Task: estimate the DFT-r2SCAN result for Pd<sub>2</sub>GaPb<sub>3</sub> in Fmm2.
Answer: electronic density of states near the Fermi level (within about 0.2 eV) 0.407 states/eV per atom, isotropic shear modulus μ (Hill approximation) 19.88 GPa, Young's modulus (Voigt–Reuss–Hill average) 54.67 GPa, Poisson's ratio (Voigt–Reuss–Hill average) 0.375, polycrystalline P-wave velocity 2.949 km s⁻¹ and transverse sound velocity v<sub>t</sub> of the polycrystalline aggregate 1.320 km s⁻¹

Task: estimate the vdW-DF3-opt1 result for V<sub>2</sub>MoTiN<sub>4</sub> in P-6m2 (in the unit cell of V<sub>2</sub>MoCrN<sub>4</sub>).
Answer: electronic density of states near the Fermi level (within about 0.2 eV) 0.528 states/eV per atom

Q: What does DFT-PBEsol give for Sr<sub>3</sub>As<sub>2</sub> in R-3c (remark: doubtful)?
A: The hole conductivity effective mass (directional harmonic mean) is 1.119 m₀.

Task: estimate the vdW-DF-cx result for Sb<sub>8</sub>Te<sub>3</sub> in R-3m.
Answer: electronic density of states near the Fermi level (within about 0.4 eV) 0.188 states/eV per atom

Q: What does DFT-HSE06 give for InAlPSb in Pmmm (remark: doubtful: it includes the strain energy of another functional's geometry)?
A: The formation energy is 0.36 eV per atom.

Q: What does DFT-r2SCAN give for MgCd<sub>2</sub>Hg<sub>2</sub>Te<sub>5</sub> in Imm2?
A: The calculated E<sub>g</sub> is 0.68 eV.

In experiments on unstrained LaSO (Cmce), the band gap is 2.56 eV (powder, diffuse reflectance).
Task: estimate the PBE0@PBE result for LaSO in Cmce ((010) plane strained biaxially by -2.4%).
Answer: calculated E<sub>g</sub> 3.42 eV

Q: What does DFT-r2SCAN give for NbRuNiSi<sub>3</sub> in R3m?
A: The density ρ is 6.184 g/cc, the mean NN distance is 2.411 Å, the unit cell dimension a is 3.931 Å, the c-axis length is 20.28 Å and the average distance from the Nb site to its 10 nearest neighbors is 2.684 Å.

Task: estimate the DFT (LDA) result for CH<sub>3</sub>Cl<sub>3</sub>Sn in Pnma (at p = 2 GPa).
Answer: electron effective mass m* 0.64 m₀

Q: What does WC give for Mg2LaSbO6 in R3?
A: The electron effective mass m* is 0.44 m₀.

Task: estimate the PET-OMat-S (machine-learned potential) result for Mg3InHf4Co6 in Pm (remark: without LO-TO splitting).
Answer: highest Γ-point phonon frequency 315 cm-1

Q: What does HISS give for MgCoNi<sub>3</sub>O<sub>8</sub> in R-3m ((11-20) plane strained biaxially by -1.5%)?
A: The volume per atom is 9.7 A^3/atom.

Task: estimate the DFT (LDA) result for W7Ni in Im-3m.
Answer: calculated E<sub>g</sub> 0.00 eV

Task: estimate the AM05 result for Sc<sub>4</sub>RhAu<sub>2</sub>Ga in R-3m (remark: doubtful: it includes the strain energy of another functional's geometry).
Answer: formation energy -0.77 eV per atom

Q: What does PET-OMat-S (machine-learned potential) give for MgZr<sub>4</sub>InC<sub>2</sub> in P-6m2 (remark: without LO-TO splitting)?
A: The highest Γ-point phonon frequency is 557 cm-1.

Task: estimate the DFT (LDA) result for TiPt2Al in Fm-3m.
Answer: electronic density of states near the Fermi level (within about 0.2 eV) 0.847 states/eV per atom and mean Fermi speed 3.810 10⁵ m/s

Q: What does PET-OMat-S (machine-learned potential) give for In<sub>4</sub>Al<sub>2</sub>NAs<sub>5</sub> in P3m1?
A: The formation energy is -0.22 eV per atom.

Q: What does PBEsol+SOC give for MnSn<sub>4</sub> in Fmmm?
A: The electronic density of states near the Fermi level (within about 0.4 eV) is 0.591 states/eV per atom, the maximum local spin moment is 2.462 μ_B and the maximum absolute m<sub>orb</sub> over all atomic sites is 0.070 μ_B.

Task: estimate the DFT-r2SCAN result for CdCN<sub>2</sub> in R-3m ((0001) plane strained biaxially by -1.6%).
Answer: elastic strain energy 3.252 meV per atom and average in-plane stress (tensile positive) -2.240 GPa

Task: estimate the DFT-r2SCAN result for Na<sub>8</sub>AgAuBr<sub>6</sub> in Immm.
Answer: hole conductivity effective mass (directional harmonic mean) 0.552 m₀

Task: estimate the LDA (VWN) result for Ca<sub>3</sub>BeN<sub>2</sub>O in P4/mmm.
Answer: calculated minimum direct band gap 1.328 eV

Task: estimate the BEEF-vdW result for RbCl<sub>2</sub> in I4/mmm ((110) plane strained biaxially by -1.5%).
Answer: hole conductivity effective mass (directional harmonic mean) 2.135 m₀

Q: What does RS-DDH give for CdHgZn<sub>2</sub>S<sub>3</sub>Se in Cm?
A: The calculated E<sub>g</sub> is 1.87 eV.

Task: estimate the DFT-PBEsol result for Ge<sub>3</sub>Si in C2/m (uniaxial [100] strain of +1.5%) (remark: doubtful: the gap is so narrow that the bands may be inverted).
Answer: electron effective mass m* 0.11 m₀

Task: estimate the PET-OMAD-S+D3(BJ) (machine-learned potential) result for InGaS<sub>3</sub> in Cmc2<sub>1</sub> (uniaxial [001] strain of +1%).
Answer: elastic strain energy 0.733 meV per atom and longitudinal stress in uniaxial tension (+) or compression (−) 1.109 GPa

Task: estimate the DFT-PBEsol result for YTaN<sub>2</sub>O in Ima2.
Answer: energy difference ΔE with respect to the Fmmm phase -42.75 meV per atom and hole conductivity effective mass (directional harmonic mean) 1.594 m₀

Q: What does HSE06+D3 give for C<sub>4</sub>H<sub>5</sub>F<sub>3</sub>O<sub>3</sub> in P-1 (at p = 4.5 GPa)?
A: The longest C–neighbour distance in the first coordination sphere is 1.527 Å and the ΔV/V is -16.36 %.

Experimentally, CaO6I2 (P21/c) has a formation enthalpy of -1002.5 kJ/mol (single crystal, 298 K).
Q: What does DFT-PBEsol give for CaO<sub>6</sub>I<sub>2</sub> in C2/c?
A: The formation energy is -1.17 eV per atom.

Task: estimate the DFT-PBEsol result for Ti<sub>2</sub>Ni<sub>4</sub>AlGa in P4/mmm (remark: without LO-TO splitting).
Answer: highest Γ-point phonon frequency 342 cm-1

Task: estimate the DFT-PBEsol result for Al<sub>3</sub>Sb<sub>2</sub>Se in Immm (remark: without LO-TO splitting).
Answer: highest Γ-point phonon frequency 251 cm-1

Q: What does DFT-r2SCAN give for YMnCoGe<sub>2</sub> in I-4m2 (remark: doubtful: it includes the strain energy of another functional's geometry)?
A: The formation energy is -0.56 eV per atom.

Task: estimate the r²SCAN+D3(BJ) result for SnSSe in Ima2.
Answer: density ρ 4.071 g/cc, mean NN distance 2.465 Å, unit cell dimension a 6.542 Å, b-axis lattice constant 9.092 Å, c-axis length 6.303 Å and average distance from the Sn site to its 4 nearest neighbors 2.485 Å